DFT results

LDA predicts that a neutral Cu-on-Ti antisite in TiCuAl (P3m1) (27-atom cell) (remark: doubtful) has a M_tot per cell of 0.000 Bohr magnetons and a largest atomic spin magnetic moment of 0.000 Bohr magnetons.
PBE gives the (110) surface of InP (12.5 Å thin film) an ionization potential of 5.2 eV. As measured, the (110) surface of InP (F-43m) has an ionisation energy of 5.69 eV ((110) face, photoelectric threshold).